First-principles data

* ZrTe (space group P-6m2), -2.4% uniaxial strain along [11-20]: DFT-r2SCAN volume 24.0 A^3/atom [experimental value: unstrained ZrTe (P-6m2): volume 23.63 Å³/atom (diffraction)]
* C8H8BrNO2 (space group P21): rVV10 volume 10.2 A^3/atom [experimental value: volume 10.97 Å³/atom (296 K, diffraction)]